DFT results

compound, symmetry, theory, result, experimental value
rock-salt YbP, -, r2SCAN, "volume dependence of the magnetic moment, ∂ln m/∂ln V -0.22; hydrostatic bulk modulus 74.2 GPa", "bulk modulus = 104 GPa (295 K, synchrotron powder X-ray diffraction under pressure)"
Li5Ni3Co2O10, #2, HSE06, calculated smallest direct gap 1.45 eV, -
Sr2BeGe2O7, #113, r2SCAN shifted to the HSE06 gap, n_∞ 1.72; electronic dielectric constant 2.96; refractive index at 589 nm 1.74; Δn(λ → ∞) 0.041; birefringence value (Δn) at λ = 589 nm 0.043; Abbe no. 55, -
LaInGa2, #123, r2SCAN, volume-normalised absorption cross-section of a small spherical particle in water over 400–700 nm 13 μm²/μm³; volume-normalised absorption cross-section of a small spherical particle in water over 700–1350 nm 3.2 μm²/μm³, -